AlHg3Sr2 (space group P-6m2) by AM05 -> V/N 25.9 Å³/atom
Nb2Ta2Ti2C3 (space group C2/m) by PET-MAD-S 1.6 (machine-learned potential) (remark: doubtful: it relaxed to a cell whose proportions differ from the given one's by over 8%) -> V/N 13.7 Å³/atom
RhCoNb6 (space group Pm-3) by HISS -> V/N 16.3 Å³/atom
MnCr5 (space group Cmmm) by r²SCAN -> V/N 11.1 Å³/atom
ZrHf3O8 (space group I-42m) by HSE06 -> V/N 10.9 Å³/atom
ZnHg2SSe2 (space group Cmc21) by PBEsol -> V/N 25.3 Å³/atom
Cs2Rb2TeSSe4 (space group Cm) by MACE-MPA-0 (machine-learned potential) -> V/N 39.7 Å³/atom
ScPd7Ga2 (space group I4/mmm) by r²SCAN -> V/N 16.1 Å³/atom
Ba2MgSeO6 (space group Fm-3m) by PBEsol -> V/N 12.5 Å³/atom
Al5WTi6 (space group Cmmm) by SevenNet-0 (machine-learned potential) -> V/N 16.3 Å³/atom
Pd3Ni3Co2 (space group P2/m) by PBEsol -> V/N 12.1 Å³/atom
CoFeMnScC (space group Pmmm) by PET-OMat-S (machine-learned potential) -> V/N 11.4 Å³/atom
Mo3W2V3 (space group Immm) by PET-OMat-S (machine-learned potential) -> V/N 15.0 Å³/atom
olivine magnesium orthogermanate by PBEsol -> V/N 10.9 Å³/atom [experiment: Mg2GeO4 (Fd-3m): volume 10.01 Å³/atom (diffraction)]
Au2RbCsO2 (space group Immm) by optB88-vdW -> V/N 24.9 Å³/atom
AgCs2As (space group Cmcm) by vdW-DF2 -> V/N 40.4 Å³/atom
Co3Si (space group Pmmn) by PET-OMat-S (machine-learned potential) -> V/N 10.7 Å³/atom
SnSe3 (space group P21/m) by PET-MAD-S 1.6 (machine-learned potential) -> V/N 28.2 Å³/atom
CuMgCa (space group P4/nmm) by r2SCAN+D3(BJ) -> V/N 22.4 Å³/atom
ZrHf2C2N (space group P-3m1) by PET-OMat-S (machine-learned potential) -> V/N 12.5 Å³/atom
Cd3ZnCa4Ba4 (space group Cm) by r²SCAN -> V/N 41.9 Å³/atom
SnHgAg2Te4 (space group Fmm2) by PET-MAD-S 1.6 (machine-learned potential) -> V/N 34.1 Å³/atom
Zr4Pd2Bi3Sb3 (space group Fmm2) by r²SCAN -> V/N 23.5 Å³/atom
BeLi2Ge (space group F-43m) by HSE06 -> V/N 12.1 Å³/atom
Ag2CdGeTe2S2 (space group C2) by r²SCAN -> V/N 27.4 Å³/atom
yttrium aluminium monoclinic (space group P21/c) by LDA -> V/N 13.0 Å³/atom [experiment: volume 13.60 Å³/atom (293 K, diffraction)]
In2PSb (space group I-42d) by CAM-B3LYP -> V/N 29.8 Å³/atom
In4Au3AgO8 (space group R-3m) by r²SCAN -> V/N 14.8 Å³/atom
Cd3ZnO8 (space group R-3) by MACE-MPA-0 (machine-learned potential) -> V/N 12.2 Å³/atom
CoCu2GeO5 (space group C2/m) by PET-OMat-S (machine-learned potential) -> V/N 12.3 Å³/atom
AlRhCa2 (space group R3m) by r²SCAN -> V/N 28.9 Å³/atom
Ba3O (space group Cmme) by PBEsol -> V/N 51.3 Å³/atom